crystal  space group  experimental value  method  result
RaGdAuSe₃  Cmcm, no. 63  -  r²SCAN+rVV10  computed Eg^dir 1.62 eV; computed band gap in the presence of spin-orbit coupling 1.54 eV
YFe₂Ge₂  I4/mmm, no. 139  -  DFT-r2SCAN  Drude plasma energy ħΩ_p 3.91 eV; vF,rms 5.64 ×10⁵ m/s; ρ0λ product 20.1 ×10⁻¹⁶ Ω m²; smallest intraband plasma frequency 3.70 eV; maximum plasma frequency 4.28 eV; product of resistivity and electron mean free path along the most favourable axis 19.1 ×10⁻¹⁶ Ω m²
Ba₂P₇Br  P2₁/m, no. 11  -  r²SCAN+rVV10  elastic tensor component C11 59.2 GPa; elastic tensor component C12 20.4 GPa; elastic tensor component C13 27.5 GPa; elastic tensor component C22 57.7 GPa; elastic tensor component C23 19.3 GPa; elastic tensor component C33 62.9 GPa
Ti(IO3)2F2  P21  -  r²SCAN+rVV10  principal EFG component Vzz at the Ti site -1.93 ×10²¹ V/m²; titanium electric field gradient (EFG) asymmetry parameter 0.95; magnitude of the Ti quadrupole coupling constant 11.6 MHz; max. NQR freq. (Ti) 2.24 MHz
Mn₂Te₂S  R3̄m, no. 166  -  r²SCAN+rVV10  net spin moment 1.60 μB per atom
Au₅Ga₂Sb₂  P1̄, no. 2  -  DFT-r2SCAN  Drude plasma energy ħΩ_p 5.64 eV; vF,rms 8.50 ×10⁵ m/s; ρ0λ product 14.0 ×10⁻¹⁶ Ω m²; smallest intraband plasma frequency 5.03 eV; maximum plasma frequency 6.47 eV; product of resistivity and electron mean free path along the most favourable axis 11.2 ×10⁻¹⁶ Ω m²
BaZn₂As₂  Fddd, no. 70  BaZn2As2 (tetragonal ThCr2Si2-type (beta), I4/mmm): band gap 0.23 eV (ceramic, four-probe dc conductivity)  r²SCAN with spin–orbit coupling  r2SCAN-calculated gap including spin-orbit effects 0.40 eV
Sc₃ZnAl₃Si₂  P6̄2m, no. 189  -  DFT-r2SCAN  σ_abs/V for a small spherical nanoparticle in water at λ = 400–700 nm 12 μm²/μm³; σ_abs/V for a small spherical nanoparticle in water at λ = 700–1350 nm 4.3 μm²/μm³